formula & symmetry & system & expt. & functional & remark & result \\
\hline
SeSn & P63mc & - & SeSn (Fm-3m): volume 27.27 Å³/atom (diffraction) & rVV10 & - & volume 30 Å³/atom \\
Al3InSb4 & Amm2 & - & - & LDA & - & computed smallest direct gap 0.854 eV \\
Al3InP3Sb & Pmm2 & - & - & PET-OMAD-S (machine-learned potential) & - & volume 24 Å³/atom \\
FRuTe & P3m1 & - & - & rVV10 & - & lowest optical phonon at the zone centre (negative if imaginary) 129.9 cm⁻¹ \\
Mg3O4Zn & Pm & - & - & r2SCANh & - & computed band gap 4.1 eV \\
AsPTe3 & Cm & - & - & PET-MAD-S 1.6+D3(BJ) (machine-learned potential) & - & volume 28 Å³/atom \\
AgH6InRu & P312 & using the KInRuH6 cell parameters & - & PBEsol & doubtful: a control may not isolate what it is meant to, or may not be quite as described & density of states within about 0.2 eV of the Fermi level 0.160 states/eV per atom \\
Li2O & Fm-3m & - & highest zone-centre phonon 520 cm⁻¹ (antifluorite, powder, Raman spectroscopy) & r²SCAN & without LO-TO splitting & highest zone-center phonon frequency 546 cm-1 \\
Ba4CuFeO6 & C2/m & - & - & PBEsol & - & shear modulus (Hill average) 34.56 GPa; Young's modulus (Hill average) 90.94 GPa; largest spin moment on one atom 2.391 μB; Poisson's ratio (Hill average) 0.316; longitudinal speed of sound in a polycrystal 4.538 km/s; transverse speed of sound in a polycrystal 2.355 km/s \\
Mn3Nb2Sn & R-3m & - & - & BLYP & - & net magnetic moment 0.6 μB/atom \\
AlIr3Si2 & P4/mmm & - & - & r2SCAN-L & - & density of states within about 0.2 eV of the Fermi level 0.263 states/eV per atom \\
NiPtAg2O4 & P2/m & +3% uniaxial strain along [010] & - & HSE06 & - & longest distance from Ni to its first shell of neighbours 1.915 Å; mean transverse strain -0.661 % \\
ScIn2BN4 & C2/m & - & - & TASK & - & computed band gap 1.0 eV \\
AgCl3Na2 & Immm & - & - & HSE06 & - & lowest optical phonon at the zone centre (negative if imaginary) 58.10 cm⁻¹ \\
O8SrW2Zn & I-4 & - & - & r2SCAN+rVV10 & - & volume 13 Å³/atom \\
Mn6InGaC2 & Fm-3m & - & - & SCAN+rVV10 & - & density of states within about 0.2 eV of the Fermi level 0.440 states/eV per atom; spin polarisation near the Fermi level -48.32 %; largest spin moment on one atom 3.368 μB \\
stannite Cu2ZnSiS4 & I-42m & - & - & r2SCAN+SOC & - & mean electron effective mass 0.24 m_e \\
K3Nb2O8Y & P-3m1 & - & - & LDA & doubtful: it includes the strain energy of another functional's geometry & formation energy -2.9 eV/atom \\
Hg4SSeTe2 & Amm2 & - & - & r²SCAN & - & lowest optical phonon at the zone centre (negative if imaginary) 11.13 cm⁻¹ \\
Al4N3Sb & Cm & - & - & optB88-vdW & - & density of states within about 0.2 eV of the Fermi level 0.247 states/eV per atom \\
GeMgSb2 & I-42d & at 1.5 GPa & - & LDA+SOC & - & volume 29 Å³/atom \\
Au4PSi & R-3m & - & - & PBEsol & without LO-TO splitting & highest zone-center phonon frequency 284 cm-1 \\
GeSi5Ta2Ti & C2 & - & - & r²SCAN & - & mean distance from the Ti site to its 10 nearest neighbours 2.693 Å \\
MgPdPtSn & F-43m & - & - & HSEsol & without LO-TO splitting & highest zone-center phonon frequency 258 cm-1 \\
C & Fd-3m & +2.4% [111] uniaxial strain, lateral dimensions fixed & unstrained C (diamond, Fd-3m): smallest direct gap 7.3 eV (Γ25'v to Γ15c) & GFN1-xTB (tight binding) & - & computed smallest direct gap 5.500 eV \\
ClIRb & P-1 & - & - & PBEsol & - & volume 40 Å³/atom \\
GeLuNi4 & F-43m & - & - & PET-OMat-S (machine-learned potential) & without LO-TO splitting & highest zone-center phonon frequency 343 cm-1 \\
cinnabar-type CdTe & P3121 & under uniaxial strain of +0.5% in the [1-100] direction & unstrained CdTe (F-43m): highest zone-centre phonon 141 cm⁻¹ (Raman scattering) & PET-MAD-S 1.6+D3(BJ) (machine-learned potential) & without LO-TO splitting & highest zone-center phonon frequency 166 cm-1 \\
NaCl-type BaO & - & +1% (110) biaxial strain & - & PET-OMAD-S+D3(BJ) (machine-learned potential) & - & energy relative to the unstrained cell 1.730 meV/atom; mean in-plane stress, positive in tension 1.351 GPa \\
In4TiZn2Zr5 & I4/mmm & - & - & r²SCAN & - & formation energy -0.4 eV/atom \\
CaNbO3 & Imma & - & - & HISS & - & computed band gap 0.0 eV \\
Sc2GaN3 & Cmcm & - & - & PBEsol & - & volume 11 Å³/atom \\